Calculated properties

With r²SCAN, we obtain for CdIn2S4 in Fd-3m (on the r2SCAN+rVV10 structure) an ion-clamped dielectric constant of 6.35. When it is measured, the electronic permittivity is 6.5. Calculations on cristobalite-type BO4P with HSEsol yield an ion-clamped dielectric constant of 2.48. When it is measured, the electronic permittivity is 2.7 (tetragonal I-4, single crystal, in the basal plane, 300 K, FTIR reflectivity).